Simulation summary

CuCrS2 in R3m, -1% biaxial strain in the (0001) plane | PBEsol | volume per atom 15 Å3/atom; vs experiment: unstrained CuCrS2 (R3m): volume = 16.20 Å³/atom (4 K, diffraction)
Ba2GaTaO6 in P4/mmm | PBE | volume per atom 14 Å3/atom
PbMg$_2$SeTe$_2$ in Imm2 | PBEsol | volume per atom 35 Å3/atom
Ti$_2$CN in R$\bar{3}$m, +0.75% biaxial strain in the (0001) plane | PET-OMat-S (machine-learned potential) | volume per atom 10 Å3/atom
PbSnSeTe in P3m1 | PBE | volume per atom 43 Å3/atom
L10 TiGa in P4/mmm, +2.4% uniaxial strain along [001] | PBEsol | volume per atom 15 Å3/atom
rhenium molybdenum oxide (ReMoO$_6$) in P4mm | r2SCAN | volume per atom 13 Å3/atom
ordered HfSnS$_{3.5}$Te$_{0.5}$ in Cm, at 6 GPa | PET-OMAD-S (machine-learned potential) | volume per atom 21 Å3/atom
europium iridium carbide (EuIr$_4$C$_4$) in P4$_2$/nmc | PBE+U | volume per atom 15 Å3/atom
rutile-type CaBr$_2$ in P4$_2$/mnm, at 3 GPa | r2SCAN | volume per atom 31 Å3/atom; vs experiment: CaBr2 (Pnnm) at ambient pressure: volume = 32.74 Å³/atom (diffraction)
barium aluminum tantalum oxide (Ba$_2$AlTaO$_6$) in P4/mmm | PBEsol | volume per atom 13 Å3/atom
lead tin oxide (PbSnO$_3$) in R3c | PBE | volume per atom 15 Å3/atom; vs experiment: PbSnO3 (Fd-3m): volume = 15.39 Å³/atom (diffraction)
chromium niobium oxide (CrNbO$_4$) in Imm2 | PBEsol | volume per atom 17 Å3/atom
Ga$_3$Al$_3$NAs$_5$ in Pmm2 | MACE-MPA-0 (machine-learned potential) | volume per atom 21 Å3/atom
LiPSe$_2$ in Cc, +1.6% biaxial strain in the (100) plane | PET-OMAD-S (machine-learned potential) | volume per atom 21 Å3/atom
barium lead tin oxide (BaPbSn$_2$O$_6$) in Amm2 | MACE-MPA-0+D3(BJ) (machine-learned potential) | volume per atom 14 Å3/atom